DFT results

L12 TaCo3 (Pm-3m) was studied in a learned potential, harmonic, on a structure that the potential relaxed and DFT didn't, where its frequency of the softest zone-centre optic mode with a machine-learning interatomic potential (negative when imaginary) equals 172 cm^-1, its highest zone-centre mode wavenumber from an ML force field neglecting LO/TO splitting equals 271 cm^-1, its minimum phonon frequency over cell-doubling q-points with a machine-learned interatomic potential (negative values denote imaginary frequencies) equals 87 cm^-1, its largest imaginary phonon frequency from a machine-learning potential (given as negative, 0 if none) equals 0 cm^-1, its highest phonon frequency from a machine-learned interatomic potential equals 290 cm^-1 and its average phonon frequency from a machine-learning interatomic potential equals 203 cm^-1.

Within r2SCAN+rVV10, KAl(CO3)2 (C2/c) is found to have a density of 2.84 g/cm3, an energy relative to the most stable decomposition products of 16 meV atom⁻¹ and a cohesive energy per atom of 5.84 eV per atom.

LiScGe2O6 (R3) was studied in r²SCAN, where its magnetic moment equals 0.00 Bohr magnetons per atom.

Within r²SCAN, Na5Fe3O8 (C2/m) is found to have a magnetic moment of 0.00 Bohr magnetons per atom.

Within r²SCAN, Hf3InN (Cmcm) is found to have an atomic volume of 17.7 Å3/atom.

Within r²SCAN, CeCrF6 (I4/m) is found to have an atomic volume of 18.0 Å3/atom.

Rb2PtS5 (P21/m) was studied in r2SCAN+rVV10, where its atomic volume equals 26.2 Å3/atom.

Within r²SCAN, RbTl2AlF6 (Fm-3m) is found to have a formation enthalpy of -2.94 eV per atom.

Within r2SCAN+rVV10, Cs3I2Cl3 (P4/mmm) is found to have a magnetic moment of 0.00 Bohr magnetons per atom.

KIr2O6 (Fd-3m) was studied in GGA-PBE, where its magnetic moment equals 0.12 Bohr magnetons per atom.

Experiment gives LiAsSe2 (Cc) a band gap of 1.11 eV (powder). Within HSE, LiAsSe2 (Cc) is found to have a computed minimum direct band gap of 1.35 eV.

LuAuTe2 (P3m1) was studied in r2SCAN+rVV10, where its density equals 8.51 g/cm3, its energy relative to the most stable decomposition products equals 71 meV atom⁻¹ and its cohesive energy per atom equals 4.27 eV per atom.

Ag2CdSe2 (Cmc21) was studied in r2SCAN+rVV10, where its magnetic moment equals 0.00 Bohr magnetons per atom.

Within r²SCAN, CsGa3 (I-4m2) is found to have a magnetic moment of 0.00 Bohr magnetons per atom.

Within r²SCAN, Li3NbO4 (I-42m) is found to have a density of 3.26 g/cm3, an energy relative to the most stable decomposition products of 47 meV atom⁻¹ and a cohesive energy per atom of 5.40 eV per atom.

Within r²SCAN, NiAs-type RhBi is found to have a shear modulus G of 46 GPa and an elastic modulus of 124 GPa.